Computed values

With GGA-PBEsol, we obtain for InTa3B8 (P6/mmm, #191) a frequency of the lowest Γ-point optical mode (negative values denote imaginary frequencies) of -52.87 1/cm.

Calculations on LiNiBr4 (I-4, #82) with GGA-PBEsol (remark: not the ground state) yield a K0 of 7 GPa.

With r²SCAN, we obtain for ZrGa2Al (I-4m2, #119) a mean atomic volume of 17 Å^3/atom.

With GGA-PBEsol, we obtain for BiAlF6 (R-3, #148) (remark: doubtful) a directional harmonic mean hole mass ⟨1/mh*⟩⁻¹ of 6.002 mₑ.

Calculations on BSiPN4 (R3, #146) with DD-RSH-CAM yield a calculated direct band gap of 7.667 eV.

With r²SCAN, we obtain for In3Ga3As4P2 (P3m1) a directional harmonic mean hole mass ⟨1/mh*⟩⁻¹ of 0.124 mₑ.

Calculations on Heusler ZrNi2Ga (Fm-3m) with WC yield a calculated band gap of 0.0 eV. In experiments on it, the band gap is 0 eV (a metal, no gap).

With HSE, we obtain for ordered Mg0.75Cd0.25Te0.25S0.75 (R3m, #160) (+0.5% uniaxial strain along [11-20]) a calculated direct band gap of 2.557 eV.

Calculations on Rb4K2OTe2 (I4/mmm) with r2SCAN+D3(BJ)-ATM yield a static k value of 8.

Calculations on MnAu2 (I4/mmm, #139) with r2SCAN+rVV10 yield an E_form of -0.3 eV per atom.

With SG4, we obtain for RbLi2ScAs2 (P-3m1, #164) (remark: doubtful) a mean electronic dielectric constant ε∞ of 12.75 and a directionally averaged long-wavelength refractive index of 3.571.

With OFR2, we obtain for Hf3Bi2 (R-3m) a mean atomic volume of 24 Å^3/atom.

With GGA-PBEsol, we obtain for Ba3AlO4F (I4/mcm, #140) an electron band mass of 0.97 mₑ.

With OFR2, we obtain for Hf2Zn (I4/mmm, #139) a mean atomic volume of 19 Å^3/atom.

With BEEF-vdW, we obtain for RhSb (P63/mmc, #194) (remark: without LO-TO splitting) an ω_max(Γ) of 221 1/cm.

Calculations on Ca2LaO3 (P-3m1, #164) with GGA-PBEsol (remark: without LO-TO splitting) yield an ω_max(Γ) of 470 1/cm.

Calculations on SbF3 (Ama2, #40) with r2SCAN+D3(BJ) yield a frequency of the lowest Γ-point optical mode (negative values denote imaginary frequencies) of 63.73 1/cm.

With v2-sregTM, we obtain for HgMg5S4Te2 (R3) a directional harmonic mean hole mass ⟨1/mh*⟩⁻¹ of 0.876 mₑ.

Calculations on LiInTe2 (P-3m1, #164) (-1.5% uniaxial strain along [11-20]) with r2SCAN+rVV10 yield an elastic strain energy of 1.137 meV per atom and a uniaxial stress (tension positive) of -0.928 GPa.

Calculations on NbW (Cmmm, #65) with PET-OMAD-S (machine-learned potential) yield a modulus of rigidity (Hill average) of 66.83 GPa, a Hill-averaged Young's modulus of 181.8 GPa, a Poisson's ratio (Hill) of 0.360, a longitudinal sound velocity vl (polycrystalline) of 4.686 km/s, a S-wave velocity of the polycrystalline material of 2.191 km/s and a Debye characteristic temperature from elastic data of 288.4 K.

With r²SCAN, we obtain for ordered In2P0.5As0.5Bi (P-42m, #111) an E_form of -0.2 eV per atom.

Calculations on LaNi2As2 (P-3m1, #164) with r²SCAN yield an electron-phonon resistivity at 300 K of 26 uOhm cm.

With r²SCAN, we obtain for TaIrGe (F-43m) (-1% biaxial strain in the (110) plane) a mean atomic volume of 18 Å^3/atom.

Calculations on Cu2ZnSiSTe3 (Cm) with r²SCAN yield an E_form of -0.3 eV per atom.